DFT results

compound; space group; system; functional; result; measured
CsVI₃; P6₃/mmc; alternating spin-up and spin-down (0001) planes; r²SCAN; volume 40.1 Å³/atom; CsVI3 (P63/mmc): volume = 38.72 Å³/atom (diffraction)
LiBS₂; P3m1; uniaxial ε_[0001] = +2%, ε_⊥ = 0; LDA; calculated band gap 0.70 eV; -